Simulation summary

Compound	Space group	Case	Theory	Remark	ΔH_f [eV per atom]	lab value
Sb3N5	Cmcm	-	rSCAN	doubtful: it includes the strain energy of another functional's geometry	0.50	-
Mo3ReS5Te3	Cm	-	PBEsol	doubtful: it includes the strain energy of another functional's geometry	-0.55	-
Sb2AsClBr2	Pmn2_1	2D slab, 1 ML	PBE+D3(BJ)	doubtful: the cell's symmetry or starting geometry may have kept it from a lower structure	-0.38	-
ilmenite MgSnO3	-	-	PBE	-	-1.94	-
LaZn3PbSi	P6_3/mmc	-	revTPSS	doubtful: it includes the strain energy of another functional's geometry	-0.04	-
TiSi	Cmmm	-	PBEsol	-	-0.62	TiSi (Pnma): formation enthalpy -145 kJ/mol (direct reaction calorimetry)
MgZnNi4O8	I-4	-	LDA	doubtful	-1.50	-
Rh2CoNiTi2Al2	Cmmm	-	PET-OMat-S (machine-learned potential)	-	-0.70	-
Mn3CoPt2Ni2	C2/m	-	SevenNet-0 (machine-learned potential)	doubtful: it relaxed to a cell whose proportions differ from the given one's by over 8%	-0.15	-
Sr4HfZrSn2O12	I4/m	-	PBEsol	-	-2.90	-
W3Au5	Im-3m	-	PET-OMat-S (machine-learned potential)	-	0.69	-
Ca2InN	Cmcm	-	PBEsol	-	-0.76	-
CaZn2AsSb	P3m1	-	MACE-MPA-0 (machine-learned potential)	-	-0.54	-
zircon-type YAsO4	I4_1/amd	-	LDA	-	-2.63	-
high-temperature tetragonal NbPO5	-	-	MACE-MPA-0 (machine-learned potential)	-	-2.60	-
TaNbW2S8	Pmm2	-	r²SCAN+rVV10	doubtful: it includes the strain energy of another functional's geometry	-1.09	-
PbCdSnTe3	Cm	-	PBEsol	-	-0.30	-
In3TeSeS	P3m1	-	PET-OMat-S (machine-learned potential)	-	-0.37	-
Ga2AlN2P	Cm	-	LDA	doubtful: it includes the strain energy of another functional's geometry	-0.66	-
Al3GaSbAs3	R3m	-	PET-OMAD-S (machine-learned potential)	-	-0.31	-
K2Na2PCl	Pmn2_1	-	WC	-	-0.90	-
MoSeS	C2/m	2D slab, 1 ML	PBE+D3(BJ)	-	-0.75	-
Li2Pd4BiAsO8	P4mm	-	SevenNet-0 (machine-learned potential)	-	-1.03	-
Hf3Zr3C2N4	Pm	-	PET-OMat-S (machine-learned potential)	-	-1.57	-